First-principles data

zinc aluminate (Cmcm) / GGA-PBEsol / transverse acoustic velocity vT in polycrystalline form 3.786 km/s / θD from the mean sound velocity 616.7 K
TaMoAuPt (Pmmm) / GGA-PBEsol / transverse acoustic velocity vT in polycrystalline form 2.481 km/s / θD from the mean sound velocity 329.2 K
L11 AuCu / r²SCAN / transverse acoustic velocity vT in polycrystalline form 1.462 km/s / θD from the mean sound velocity 200.4 K
NbRuPdCu (Pmmm) / HSE / transverse acoustic velocity vT in polycrystalline form 3.050 km/s / θD from the mean sound velocity 419.5 K
CdPb2S3 (Immm) / GGA-PBEsol / transverse acoustic velocity vT in polycrystalline form 1.935 km/s / θD from the mean sound velocity 224.5 K
Cs4Au2PAs (Amm2) / GGA-PBEsol / transverse acoustic velocity vT in polycrystalline form 0.992 km/s / θD from the mean sound velocity 102.3 K
MgCdAl4O8 (F-43m) / GGA-PBEsol / transverse acoustic velocity vT in polycrystalline form 4.309 km/s / θD from the mean sound velocity 664.7 K
Ca2TaNbO7 (Cm) / SevenNet-0 (machine-learned potential) / transverse acoustic velocity vT in polycrystalline form 2.525 km/s / θD from the mean sound velocity 331.4 K
Sn5Pb3O12 (P1) / GGA-PBEsol / transverse acoustic velocity vT in polycrystalline form 2.257 km/s / θD from the mean sound velocity 306.6 K
La3YAg4Te8 (P1) / MACE-MPA-0+D3(BJ) (machine-learned potential) / transverse acoustic velocity vT in polycrystalline form 1.728 km/s / θD from the mean sound velocity 183.4 K
PbHg2MgTe3S (P1) / GGA-PBEsol / transverse acoustic velocity vT in polycrystalline form 1.112 km/s / θD from the mean sound velocity 117.3 K
Mg2Si2GeO8 (C2) / GGA-PBEsol / transverse acoustic velocity vT in polycrystalline form 4.152 km/s / θD from the mean sound velocity 653.9 K
rubidium chloride (R3m) / r²SCAN / transverse acoustic velocity vT in polycrystalline form 1.659 km/s / θD from the mean sound velocity 167.0 K; vs experimental value: RbCl (Fm-3m): Debye temperature 169 K (from elastic constants at 4.2 K); RbCl (rock salt, Fm-3m): transverse speed of sound 1.658 km/s (298 K, Hill average of single-crystal elastic constants, ultrasonic pulse)
RbK2YI6 (R-3) / GGA-PBEsol / transverse acoustic velocity vT in polycrystalline form 1.003 km/s / θD from the mean sound velocity 92.33 K
ScInTeS5 (P1) / GGA-PBEsol / transverse acoustic velocity vT in polycrystalline form 1.584 km/s / θD from the mean sound velocity 174.1 K
ordered Ta2W0.5Mo0.5 (Amm2) / PET-OMat-S (machine-learned potential) / transverse acoustic velocity vT in polycrystalline form 1.856 km/s / θD from the mean sound velocity 240.8 K
CsRbThPbS4 (P2/m) / MACE-MPA-0+D3(BJ) (machine-learned potential) / transverse acoustic velocity vT in polycrystalline form 1.928 km/s / θD from the mean sound velocity 204.1 K
Cd2Fe3Si (R-3m) / HSE / transverse acoustic velocity vT in polycrystalline form 2.932 km/s / θD from the mean sound velocity 388.7 K
Sc4SiO8 (C2/m) / GGA-PBEsol / transverse acoustic velocity vT in polycrystalline form 4.089 km/s / θD from the mean sound velocity 609.5 K
Hg6S2Te3Se (P1) / PET-MAD-S 1.6 (machine-learned potential) / transverse acoustic velocity vT in polycrystalline form 1.311 km/s / θD from the mean sound velocity 139.7 K
GaB4P4Sb (Imm2) / GGA-PBEsol / transverse acoustic velocity vT in polycrystalline form 4.938 km/s / θD from the mean sound velocity 669.1 K
Zn4SeS3F4 (P1) / PET-MAD-S 1.6+D3(BJ) (machine-learned potential) / transverse acoustic velocity vT in polycrystalline form 1.799 km/s / θD from the mean sound velocity 221.9 K
Cu2CdSiS2Te2 (C2) / GGA-PBEsol / transverse acoustic velocity vT in polycrystalline form 2.200 km/s / θD from the mean sound velocity 259.8 K
Mg6SO3Se2 (P1) / SevenNet-l3i5 (machine-learned potential) / transverse acoustic velocity vT in polycrystalline form 2.824 km/s / θD from the mean sound velocity 360.9 K
Cu3AgGe2S4Te2 (P1) / GGA-PBEsol / transverse acoustic velocity vT in polycrystalline form 2.222 km/s / θD from the mean sound velocity 267.9 K
SiSn (I212121) / r²SCAN / transverse acoustic velocity vT in polycrystalline form 3.030 km/s / θD from the mean sound velocity 333.8 K
Ag3InGa2O6 (C2/m) / r²SCAN / transverse acoustic velocity vT in polycrystalline form 2.443 km/s / θD from the mean sound velocity 349.6 K
GaAl2As2Sb (I-4m2) / GGA-PBEsol / transverse acoustic velocity vT in polycrystalline form 2.845 km/s / θD from the mean sound velocity 322.5 K
HfZr2Ru3Fe3Si3 (Imm2) / GGA-PBEsol / transverse acoustic velocity vT in polycrystalline form 3.373 km/s / θD from the mean sound velocity 470.1 K
CuNiGe3O8 (Cm) / PET-OMat-S (machine-learned potential) / transverse acoustic velocity vT in polycrystalline form 3.474 km/s / θD from the mean sound velocity 523.5 K
YAgS2 (P2/m) / GGA-PBEsol / transverse acoustic velocity vT in polycrystalline form 2.176 km/s / θD from the mean sound velocity 258.2 K
MnCo2Zn4 (R-3m) / GGA-PBEsol / transverse acoustic velocity vT in polycrystalline form 2.425 km/s / θD from the mean sound velocity 352.7 K